HSE06+D3(BJ) predicts that carbon dioxide (C2/c) (at 1.5 GPa) has a cell volume per atom of 14 Å^3/atom. In experiments on CO2 (Pa-3) at ambient pressure, the volume is 14.82 Å³/atom (150 K, diffraction).
SCAN+rVV10 gives TiHfGe (P4/nmm) a cell volume per atom of 17 Å^3/atom.
PBEsol predicts that FeCoPd6 (P4/mmm) (at 2.5 GPa) has a cell volume per atom of 14 Å^3/atom.
r²SCAN gives NbZrN2 (P-6m2) a cell volume per atom of 11 Å^3/atom.
r2SCAN+rVV10 gives ScGaB6N8 (Pmm2) (at 1 GPa) a cell volume per atom of 10 Å^3/atom.
SCAN gives ordered Hf0.5Zr0.5Si (P4/mmm) a cell volume per atom of 19 Å^3/atom.
r²SCAN gives Rh2Ir3Cr (Amm2) a cell volume per atom of 14 Å^3/atom.
r²SCAN gives Cs2TeO2F4 (I4/mmm) a cell volume per atom of 22 Å^3/atom.
HSE06 gives Fe3Rh4Si (I4/mmm) a cell volume per atom of 13 Å^3/atom.
MACE-MPA-0 (machine-learned potential) predicts that Sn2GaAu2 (Cmc21) (ε_[010] = +2.4%, uniaxial) has a cell volume per atom of 25 Å^3/atom.
SevenNet-l3i5+D3(BJ) (machine-learned potential) gives MgHg3CdTe5 (R3m) (at 4.5 GPa) a cell volume per atom of 32 Å^3/atom.
MS1 predicts that CoNi2Cu2Al5 (P4mm) has a cell volume per atom of 12 Å^3/atom.
r²SCAN gives SnAl3IrY3Ge (P-6) (ε_[11-20] = +0.75%, uniaxial) a cell volume per atom of 21 Å^3/atom.
SOGGA gives RhIrBaO6 (P-31m) a cell volume per atom of 15 Å^3/atom.
r²SCAN gives awaruite (FeNi3) a cell volume per atom of 11 Å^3/atom. In experiments on it, the volume is 11.14 Å³/atom (diffraction).
MACE-MPA-0+D3(BJ) (machine-learned potential) gives Sr2TeI2 (R-3m) a cell volume per atom of 41 Å^3/atom.
r²SCAN predicts that AlGaZnS4 (I-4) (at 0.5 GPa) has a cell volume per atom of 21 Å^3/atom.
GFN1-xTB (tight binding) predicts that B6NP4As (P3m1) (at 10 GPa) has a cell volume per atom of 11 Å^3/atom.
PBEsol gives HgZn3Ag4Zr8 (Immm) a cell volume per atom of 19 Å^3/atom.
PBEsol gives MgIn2Se4 (P-42m) a cell volume per atom of 28 Å^3/atom.
PBEsol gives ordered Ge0.75Si0.25 (C2/m) (ε_[100] = +0.5%, uniaxial) a cell volume per atom of 22 Å^3/atom.
MACE-MPA-0+D3(BJ) (machine-learned potential) gives In4Se5S3 (Cm) (Cm order with 33% unlike pairs) a cell volume per atom of 25 Å^3/atom.
PBEsol predicts that Ba2HfTaO6 (P4/mmm) (+1% biaxial strain in the (110) plane) has a cell volume per atom of 14 Å^3/atom.
GFN1-xTB (tight binding) predicts that boron phosphide (P63/mmc) (+1.5% biaxial strain parallel to (0001)) has a cell volume per atom of 17 Å^3/atom. As measured, unstrained BP (F-43m) has a volume of 11.77 Å³/atom (diffraction).
r²SCAN predicts that SnTiScN (P-6m2) has a cell volume per atom of 16 Å^3/atom.
r²SCAN predicts that BaSb (P-62m) has a cell volume per atom of 44 Å^3/atom.
PBEsol gives NiCoFeMn (R3m) a cell volume per atom of 10 Å^3/atom.
rev-vdW-DF2 predicts that Mo2SSe2Te (P3m1) has a cell volume per atom of 21 Å^3/atom.
PBEsol gives AlV4B5 (Amm2) a cell volume per atom of 9 Å^3/atom.
HSE06 gives Cu4IrNb (F-43m) a cell volume per atom of 13 Å^3/atom.
PBEsol gives antiperovskite InSc3N (at 3 GPa) a cell volume per atom of 17 Å^3/atom. Experimentally, InSc3N (Pm-3m) at ambient pressure has a volume of 17.60 Å³/atom (diffraction).
EAM (force field) gives MgTiAg4 (Cmmm) (-1.5% uniaxial strain along [100]) (remark: doubtful: it relaxed to a cell whose proportions differ from the given one's by over 8%) a cell volume per atom of 18 Å^3/atom.